First-principles data

Task: estimate the revTPSS result for TaTi2W3Al2 (C2).
Answer: density of states within about 0.2 eV of the Fermi level 1.089 states/eV per atom

Task: estimate the HSE06 result for Au2Ag2Sn3 (Amm2) (lattice fixed to that of Ni2Ag2Sn3).
Answer: density of states within about 0.2 eV of the Fermi level 0.272 states/eV per atom

Task: estimate the GGA-PBEsol result for ordered Cd2PdGa0.5Al0.5 (P-6m2).
Answer: density of states within about 0.2 eV of the Fermi level 0.222 states/eV per atom

Q: What does r²SCAN give for ordered Si2.5Sn1.5C (Cm) (under uniaxial strain of -1% in the [010] direction)?
A: The density of states within about 0.2 eV of the Fermi level is 0.166 states/eV per atom and the uniaxial stress, positive in tension is -1.336 GPa.

Task: estimate the GGA-PBEsol result for NiCl3 (R-3c).
Answer: density of states within about 0.2 eV of the Fermi level 0.671 states/eV per atom, spin polarisation near the Fermi level 2.75 % and largest spin moment on one atom 0.474 μB

Task: estimate the HSE06 result for WPt2Co (Cmcm).
Answer: density of states within about 0.2 eV of the Fermi level 0.411 states/eV per atom, spin polarisation near the Fermi level -4.26 % and largest spin moment on one atom 2.300 μB

Task: estimate the optB86b-vdW result for Ru2Nb2C3 (C2/m).
Answer: density of states within about 0.2 eV of the Fermi level 0.378 states/eV per atom

Task: estimate the HSE12 result for AuPd2CuSn2 (P3m1) (under uniaxial strain of -0.5% in the [1-100] direction).
Answer: density of states within about 0.2 eV of the Fermi level 0.229 states/eV per atom, energy relative to the unstrained cell 0.194 meV/atom and uniaxial stress, positive in tension -0.486 GPa

Task: estimate the LDA result for CaMn2Sb2 (P-3m1) (+1% biaxial strain in the (0001) plane) (remark: not the ground state).
Answer: density of states within about 0.2 eV of the Fermi level 1.298 states/eV per atom, spin polarisation near the Fermi level -52.34 % and largest spin moment on one atom 3.694 μB
Measurements on unstrained CaMn2Sb2 (P-3m1) find an ordered moment of 3.4 μB (for Mn, neutron diffraction).

Task: estimate the HSE06 result for InScPt2Ga2 (P-3m1) (pressurized to 5 GPa).
Answer: density of states within about 0.2 eV of the Fermi level 0.315 states/eV per atom

Task: estimate the rMS-RPBEl result for Ru3NiSi4 (R3).
Answer: density of states within about 0.2 eV of the Fermi level 0.635 states/eV per atom

Q: What does WC give for IrNi2Si6 (I4/mmm)?
A: The density of states within about 0.2 eV of the Fermi level is 0.169 states/eV per atom.

Q: What does GGA-PBEsol give for PtNi2Si6 (I4/mmm)?
A: The density of states within about 0.2 eV of the Fermi level is 0.306 states/eV per atom.

Q: What does GGA-PBEsol give for Ba2CuO3 (Immm) (under uniaxial strain of +1.2% in the [010] direction)?
A: The density of states within about 0.2 eV of the Fermi level is 0.117 states/eV per atom, the energy relative to the unstrained cell is 0.817 meV/atom and the uniaxial stress, positive in tension is 1.445 GPa.

Task: estimate the BLYP result for Pd3Pb (Pm-3m).
Answer: density of states within about 0.2 eV of the Fermi level 0.330 states/eV per atom and mean Fermi velocity 2.451 10⁵ m/s

Task: estimate the r²SCAN result for Cs2NaNbOCl5 (I4mm) (remark: doubtful: the average over energy may be far from the value at the Fermi level itself, and can even change the other way).
Answer: density of states within about 0.2 eV of the Fermi level 0.494 states/eV per atom

Q: What does r²SCAN give for BaNa6As (R-3m) (on the lattice of BaNa6Sb)?
A: The density of states within about 0.2 eV of the Fermi level is 0.465 states/eV per atom.

Task: estimate the WC result for Fe5Al3 (Cmmm) (under uniaxial strain of -1.5% in the [001] direction).
Answer: density of states within about 0.2 eV of the Fermi level 0.918 states/eV per atom, spin polarisation near the Fermi level -35.95 % and largest spin moment on one atom 1.966 μB

Task: estimate the HISS result for NbRu4Al3 (Cmmm) (+1.6% biaxial strain in the (100) plane).
Answer: density of states within about 0.2 eV of the Fermi level 0.223 states/eV per atom

Q: What does LDA give for In3Se4 (R-3m)?
A: The density of states within about 0.2 eV of the Fermi level is 0.165 states/eV per atom.

Task: estimate the GGA-PBEsol result for Fe5Si (P-3m1) (-0.5% biaxial strain in the (0001) plane).
Answer: density of states within about 0.2 eV of the Fermi level 0.808 states/eV per atom, spin polarisation near the Fermi level -12.14 %, largest spin moment on one atom 2.315 μB, magnetocrystalline anisotropy (positive for an easy axis) -0.001 meV/atom, magnetocrystalline anisotropy per volume (positive for an easy axis) -0.017 MJ/m³ and orbital moment of the most magnetic element 0.036 μB

Task: estimate the optB88-vdW result for MgPtNiIn (F-43m).
Answer: density of states within about 0.2 eV of the Fermi level 0.525 states/eV per atom and mean Fermi velocity 6.658 10⁵ m/s

Q: What does BEEF-vdW give for Ca5Pb4Al (P4/mmm)?
A: The density of states within about 0.2 eV of the Fermi level is 0.415 states/eV per atom.

Task: estimate the LDA result for ZnAuSb (P63mc) (+3% (0001) biaxial strain).
Answer: density of states within about 0.2 eV of the Fermi level 0.320 states/eV per atom

Task: estimate the OFR2 result for Ti3SbO2 (P-3m1).
Answer: density of states within about 0.2 eV of the Fermi level 0.823 states/eV per atom

Q: What does GGA-PBEsol give for BaRu2SiP (I4mm) (under uniaxial strain of -1% in the [001] direction)?
A: The density of states within about 0.2 eV of the Fermi level is 0.394 states/eV per atom, the energy relative to the unstrained cell is 0.325 meV/atom and the uniaxial stress, positive in tension is -0.618 GPa.

Q: What does BLYP give for W2MoGe2Si4 (Fmm2)?
A: The density of states within about 0.2 eV of the Fermi level is 0.120 states/eV per atom.

Task: estimate the LDA result for Ti3PtSi4 (Pm) (+1.5% strain along the [001] axis, no transverse cell relaxation).
Answer: density of states within about 0.2 eV of the Fermi level 0.623 states/eV per atom

Task: estimate the vdW-DF2 result for MgY3Ga2 (P4/mmm).
Answer: density of states within about 0.2 eV of the Fermi level 0.713 states/eV per atom

Task: estimate the LDA result for Sc5In3 (P4/mmm).
Answer: density of states within about 0.2 eV of the Fermi level 1.051 states/eV per atom

Q: What does HSE06 give for Pd3PtTe6 (R3m)?
A: The density of states within about 0.2 eV of the Fermi level is 0.258 states/eV per atom.

Q: What does r²SCAN give for PbCdTe2 (P4/mmm)?
A: The density of states within about 0.2 eV of the Fermi level is 0.342 states/eV per atom.